DFT results

## intermetallic CaAg2Zn2 in I4/mmm, (100) surface plane, thickness t = 4.1 Å
r²SCAN results
remark: doubtful
density of states within about 0.2 eV of the Fermi level: 0.370 states/eV per atom

## V3AsN in Cmcm, (110) surface, 5.9 Å film
r²SCAN results
density of states within about 0.2 eV of the Fermi level: 0.754 states/eV per atom

## ordered Hf0.5Zr0.25Ti0.25Te2 in C2/m, atomically thin sheet, 2L
HSE03 results
density of states within about 0.2 eV of the Fermi level: 0.196 states/eV per atom

## La3GeS2 in P-3m1, (11-20) surface plane, thickness t = 4.2 Å
r²SCAN results
remark: doubtful
density of states within about 0.2 eV of the Fermi level: 0.468 states/eV per atom

## intermetallic ScZrIrAg in F-43m
r2SCAN+SOC results
density of states within about 0.2 eV of the Fermi level: 0.755 states/eV per atom
mean Fermi velocity: 3.123 10⁵ m/s

## intermetallic Ag5Al, film with its surfaces parallel to the (11-20) planes, ≈9-Å-thick layer, film plane {110} in the underlying cubic frame, outermost Ag exchanged for Au
HISS results
remark: doubtful
density of states within about 0.2 eV of the Fermi level: 0.309 states/eV per atom

## Y6N5F, (010) film, about 10 Å thick ({110} on the underlying cubic axes)
HSE06 results
density of states within about 0.2 eV of the Fermi level: 0.194 states/eV per atom

## intermetallic TaW2Mo in F-43m
LDA results
density of states within about 0.2 eV of the Fermi level: 0.425 states/eV per atom
mean Fermi velocity: 7.748 10⁵ m/s

## Ca2Pd6Sn in P-3m1, (0001) surface, 6.0 Å film
r2SCAN+D3(BJ)+SOC results
density of states within about 0.2 eV of the Fermi level: 0.252 states/eV per atom

## intermetallic BaMn2Bi2 in I4/mmm
PBEsol results
remark: not the ground state
density of states within about 0.2 eV of the Fermi level: 0.941 states/eV per atom
spin polarisation near the Fermi level: -46.67 %
largest spin moment on one atom: 3.814 μB
experiment: ordered moment 3.83 μB (ThCr2Si2-type, single crystal, for Mn, 4 K, single-crystal neutron diffraction)

## intermetallic YZr5Zn6 in Immm, (001) surface plane, thickness t = 14.1 Å
HSE06 results
density of states within about 0.2 eV of the Fermi level: 0.500 states/eV per atom

## TiIrGe in P-6m2
HSE06 results
density of states within about 0.2 eV of the Fermi level: 0.517 states/eV per atom
mean Fermi velocity: 5.438 10⁵ m/s

## strontium antimonide SrSb2 in P21/m
r²SCAN results
density of states within about 0.2 eV of the Fermi level: 0.047 states/eV per atom

## SrAu2Al2 in I4/mmm, (100) surface, 4.3 Å film
v2-sregTM results
density of states within about 0.2 eV of the Fermi level: 0.844 states/eV per atom

## intermetallic TiAg2Cu3Al4 in Cm, (010) surface plane, thickness t = 8.3 Å
PBEsol results
density of states within about 0.2 eV of the Fermi level: 0.495 states/eV per atom

## Ca2Au2Zn in P4/mbm, (100) surface, 11.0 Å film
PBEsol results
remark: doubtful
density of states within about 0.2 eV of the Fermi level: 0.452 states/eV per atom

## ScCoBN in P4/nmm, (100) surface plane, thickness t = 8.2 Å
HSE06 results
density of states within about 0.2 eV of the Fermi level: 0.185 states/eV per atom

## intermetallic Hf2In5, film with its surfaces parallel to the (100) planes, ca. 10 Å thick, outermost indium exchanged for thallium
rev-vdW-DF2 results
density of states within about 0.2 eV of the Fermi level: 0.759 states/eV per atom

## cobalt nickel indium antimonide CoNiInSb in P21, (100) surface plane, thickness t = 4.9 Å
r²SCAN results
density of states within about 0.2 eV of the Fermi level: 0.600 states/eV per atom
spin polarisation near the Fermi level: -30.70 %
largest spin moment on one atom: 1.781 μB

## nickel antimonide Ni8Sb in I4/mmm
PBEsol results
density of states within about 0.2 eV of the Fermi level: 1.417 states/eV per atom
spin polarisation near the Fermi level: -41.65 %
shear modulus (Hill average): 80.60 GPa
Young's modulus (Hill average): 214.7 GPa
elastic constant C11: 348.5 GPa
elastic constant C12: 115.0 GPa

## intermetallic LaCoAl in Pbcm, (100) surface plane, thickness t = 11.1 Å
r2SCAN+rVV10 results
density of states within about 0.2 eV of the Fermi level: 0.732 states/eV per atom

## titanium indium antimonide Ti6InSb2 in P-62m, (10-10) surface plane, thickness t = 6.3 Å
r²SCAN results
density of states within about 0.2 eV of the Fermi level: 1.734 states/eV per atom

## intermetallic W2Mo in Cmcm, (001) surface plane, thickness t = 11.1 Å
vdW-DF2 results
remark: doubtful
density of states within about 0.2 eV of the Fermi level: 0.751 states/eV per atom

## TbNi2P2 in I4/mmm
PBEsol results
density of states within about 0.2 eV of the Fermi level: 1.843 states/eV per atom
spin polarisation near the Fermi level: -82.82 %
largest spin moment on one atom: 5.875 μB